Q: What does r2SCAN give for Ti6HfNb2In3 [Cmmm] (+2.4% biaxial strain in the (001) plane)?
A: The lattice constant a is 4.895 Å, the lattice constant b is 14.63 Å, the lattice constant c is 6.383 Å, the density is 7.234 g/cm³, the mean distance to the nearest neighbour is 2.859 Å and the shortest distance from Ti to its first shell of neighbours is 2.810 Å.

Q: What does r2SCAN give for Fr3ScF6 [I4/m]?
A: The density is 5.944 g/cm³, the mean distance to the nearest neighbour is 2.335 Å, the lattice constant a is 6.809 Å, the lattice constant c is 9.979 Å and the mean distance from the Sc site to its 6 nearest neighbours is 2.027 Å.

Q: What does r2SCAN give for ordered In0.2Sc0.2Al0.6N [R3m]?
A: The static dielectric constant is 10.0.

In experiments on SiC (R3m), the volume is 10.33 Å³/atom (diffraction).
Q: What does non-SCC DFTB (tight binding) give for silicon carbide [P3m1]?
A: The volume is 10.5 Å³/atom.

Task: estimate the r2SCAN result for ordered ZnGa1.5Al0.5O4 [R-3m] (+3% biaxial strain in the (0001) plane, other dimensions held).
Answer: mean in-plane stress, positive in tension 12.82 GPa

Q: What does HSE06 give for Ta2NiIrPt2Zn2 [C222] (remark: without LO-TO splitting)?
A: The highest zone-center phonon is 225 cm-1.

Task: estimate the PBEsol result for B4Al2N3P3 [C222].
Answer: lowest optical phonon at the zone centre (negative if imaginary) 181.3 cm⁻¹

Q: What does optPBE-vdW give for AuZn2AlTe4 [I-42m] (on the lattice of AgZn2AlTe4)?
A: The lowest optical phonon at the zone centre (negative if imaginary) is 27.42 cm⁻¹.

Q: What does MACE-MPA-0 (machine-learned potential) give for Cs2CdO2 [I4/mmm]?
A: The elastic constant C44 is 4.30 GPa, the Poisson's ratio (Hill average) is 0.342, the longitudinal speed of sound in a polycrystal is 2.347 km/s, the transverse speed of sound in a polycrystal is 1.149 km/s and the elastic Debye temperature is 123.5 K.

Q: What does r2SCAN give for LiMgRhH6 [F-43m]?
A: The hole mass (harmonic mean over directions) is 0.626 m_e.

Task: estimate the BLYP result for MgZn3Te4 [P3m1].
Answer: formation energy -0.68 eV/atom

Q: What does PET-MAD-S 1.6 (machine-learned potential) give for BeAg2I4 [I-42m]?
A: The volume is 35.3 Å³/atom.